Simulation summary

MgCo$_2$ in P6$_3$/mmc, No. 194, FM ordering by GGA-PBE -> density of states N(E) averaged over approximately E$_F$ ± 0.4 eV 1.122 states/eV per atom, spin polarization near the Fermi level -43.83 %, maximum site-projected spin moment 1.236 Bohr magnetons
YInSc5N7 in Cm, -1% biaxial strain in the (001) plane by GGA-PBEsol -> d$_{max}$ from Y to its first coordination shell 2.365 Å, strain along the (001) plane normal 0.616 %
monoclinic HfO$_2$ in P2$_1$/c, No. 14 by r2SCAN meta-GGA -> volume 12 Å³ per atom; vs lab value: volume = 11.53 Å³/atom (diffraction)
EuPbSeTe in R3m, No. 160, +1.5% (0001) biaxial strain by GGA-PBEsol -> net magnetic moment μ 1.7 μB per atom
GeSi$_3$ in P3m1, No. 156, +1.2% (0001) biaxial strain by Tersoff (force field) -> E$_{strained}$ − E$_{unstrained}$ 3.758 meV/atom, mean in-plane stress σ$_∥$ (positive = tensile) 2.397 GPa
PdSi4 in Ccce by GGA-PBEsol -> volume 15 Å³ per atom
HfZrSe$_4$, atomically thin sheet, uniaxially strained by +3% along a shortest lattice vector by GGA-PBE (remark: without LO-TO splitting) -> maximum zone-center phonon frequency (no LO-TO splitting) 237 1/cm
TaWFe$_4$ in P$\bar{3}$m1, No. 164 by GGA-PBE -> formation energy from the elements -0.1 eV/atom
SnSi$_3$O$_8$ in C2/m, No. 12, -3% axial strain along [010] at fixed cross-section by GGA-PBEsol -> uniaxial stress (tension positive) -20.46 GPa
Cu$_2$TlSe$_2$ in I4/mmm, No. 139, +2.4% (100) biaxial strain, out-of-plane dimension fixed by LDA (VWN) -> density of states N(E) averaged over approximately E$_F$ ± 0.2 eV 0.448 states/eV per atom
Si$_5$C$_7$ in Amm2, No. 38, at 1 GPa by rev-vdW-DF2 (remark: doubtful) -> density of states N(E) averaged over approximately E$_F$ ± 0.4 eV 0.174 states/eV per atom
In2GaAlN4 in Pm, +1% biaxial strain in the (010) plane by MACE-MPA-0 (machine-learned potential) -> volume 14 Å³ per atom